Calculated properties

Crystal & Symmetry & Functional & Calculated band gap [eV] & expt. \\
\hline
NaScSn2Cl8 & P2/m & hybrid DFT (HSE06) & 3.51 & - \\
NaSr3Cl7 & Cmcm & hybrid DFT (HSE06) & 6.03 & - \\
sarcopside-type Ni3(PO4)2 & P21/c & hybrid DFT (HSE06) & 5.15 & band gap 4.74 eV (powder, diffuse reflectance) \\
SrYBr5 & P21/m & hybrid DFT (HSE06) & 4.14 & - \\
KYCdSe3 & Cmcm & hybrid DFT (HSE06) & 3.00 & - \\
In2VBr6 & R3 & hybrid DFT (HSE06) & 2.65 & - \\
NaAmNb4O12 & I4/mmm & DFT (r2SCAN) & 0.44 & - \\
KCaRhCl6 & P-31c & r²SCAN+rVV10 & 2.30 & - \\
Y8SbAs3Te4 & R-3m & r²SCAN+rVV10 & 0.00 & - \\
Co12Zn2P7 & P-6 & DFT (r2SCAN) & 0.00 & - \\
CuMnPa2O8 & P1 & hybrid DFT (HSE06) & 2.78 & - \\
TlTcF6 & R-3m & DFT (r2SCAN) & 0.18 & - \\